DFT results

In the lab, SSn (alpha-SSn, orthorhombic Pnma) shows a smallest direct gap of 1.3 eV (single crystal, 300 K, spectroscopic ellipsometry). In the lab, SSn (herzenbergite, Pnma) shows a density of 5.2 g/cm³ (from X-ray cell). HSE06+D3 gives beta-SSn a theoretical min. direct gap of 0.96 eV, a density of 5.54 g/cm³ and a decomposition energy (negative if stable) of 17 meV per atom.